* monoclinic ordered Sn0.5Ge0.5O2 (P2/c): r²SCAN lattice constant a 4.554 Å, lattice constant b 5.515 Å, lattice constant c 4.991 Å
* rhombohedral InCu3O2 (R-3m), (0001) face, 16.2 Å thin film: r²SCAN work function 4.54 eV
* trigonal Ru2Ni (P-3m1), (11-20) face, 5.3 Å thin film: PBEsol surface energy 2.96 J/m2
* α-CdSO4 (Pmn21), (100) face, 16.4 Å thin film: PBE surface energy 0.31 J/m2
* orthorhombic ordered Sc0.5In0.25Al0.25N (Pmm2), Al-site Sn, 1/4 substitution: MACE-MPA-0 (machine-learned potential) substitution energy 3.15 eV
* Rh2CoCu3Ni2 (Fmm2): PBE volume 12.3 Å³/atom
* rhombohedral ordered Ge0.25Si0.75 (R3m): PBEsol (remark: doubtful: it includes the strain energy of another functional's geometry) formation energy 0.01 eV/atom
* HgZn3S4 (Cm), (010) surface, 5.8 Å film: PBEsol computed band gap 2.15 eV
* rutile GeO2 (P42/mnm), (110) surface, 12.5 Å film: AM05 (remark: doubtful: it includes the strain energy of another functional's geometry) surface energy 0.91 J/m2
* rhombohedral ordered In0.2Ga0.4Al0.4Sb (R3m), (11-20) face, 6.7 Å thin film: LDA (remark: doubtful: it includes the strain energy of another functional's geometry) surface energy 0.63 J/m2
* monoclinic GeSi2N4 (P21/m), neutral native N interstitial, 28-atom supercell, referenced to the pure elements: MACE-MPA-0 (machine-learned potential) formation energy 4.44 eV
* rhombohedral ordered In0.4Al0.6Sb (R3m), (11-20) face, 9.0 Å thin film: PBE mean distance to the nearest neighbour 2.719 Å, distance between the film's outermost nuclei 7.748 Å, shortest distance between two atoms 2.671 Å
* trigonal Ba3NiTa2O9 (P-3m1): WC largest spin moment on one atom 1.596 μB
* monoclinic ordered Cd0.75Zn0.25O (C2/m), (010) face, 4.9 Å thin film: r²SCAN work function 4.80 eV
* MgZnO2 (P3m1), (11-20) surface, 6.5 Å film: PBEsol electron affinity 3.65 eV
* monoclinic ordered W0.5Mo0.5S1.25Se0.75 (Pm), neutral Mo-on-W antisite (next to 4 S and 2 Se), 24-atom supercell, referenced to the pure elements: SevenNet-0+D3(BJ) (machine-learned potential) formation energy -0.15 eV
* trigonal TaSiC2 (P3m1), Ta-site In (site 2 of 4), x_In = 25%: PBEsol density of states within about 0.4 eV of the Fermi level 0.249 states/eV per atom
* monoclinic GeSi6C (Pm), Ge-site Sb, 1/4 substitution: PBEsol substitution energy 0.92 eV
* WMo4 (C2/m), (100) surface, 12.9 Å film: MACE-MPA-0 (machine-learned potential) surface energy 3.15 J/m2
* cubic CrTe (Fm-3m), (001) face, 17.2 Å thin film: PBE work function 4.10 eV
* KAg3Se2 (C2/m): LAK volume 25.9 Å³/atom; vs observed: volume 23.98 Å³/atom (diffraction)
* half-Heusler VCoSb, vanadium-site Ta, 1/8 substitution: SCAN (remark: doubtful) density of states within about 0.4 eV of the Fermi level 0.757 states/eV per atom, spin polarisation near the Fermi level 92.85 %
* hexagonal ordered ZrScIn0.5Ga0.5 (P-6m2): PBE (remark: doubtful) density of states within about 0.4 eV of the Fermi level 1.352 states/eV per atom
* příbramite (CuSbSe2) (Pnma), (010) face, 6.1 Å thin film: r²SCAN (remark: doubtful: it includes the strain energy of another functional's geometry) surface energy 0.31 J/m2